compound & symmetry & case & lab value & method & volume [Å³/atom] \\
\hline
NaSnH & P2₁/m & - & - & DFT-r2SCAN & 22 \\
TiCo₅ & F-43m & (001) plane strained biaxially by +2.25% & - & MACE-MPA-0 (machine-learned potential) & 12 \\
Co₃RuAg₆Cu₆ & Pm & - & - & DFT-PBEsol & 13 \\
Ni₇GaAs₂ & I4/mmm & (001) plane strained biaxially by +2% & - & DFT-r2SCAN & 12 \\
Ba₃Sc₂HfO₉ & P-3m1 & (0001) plane strained biaxially by +0.5% & - & DFT-r2SCAN & 15 \\
ZrWV₂C₄ & C2/m & - & - & DFT-r2SCAN & 10 \\
EuPtGe₃ & I4mm & - & volume 20.05 Å³/atom (293 K, diffraction) & DFT-PBEsol & 20 \\
Cu₂ZnGeTe₃Se & P1 & P1 ordered phase, 42% dissimilar pairs & - & DFT-r2SCAN & 26 \\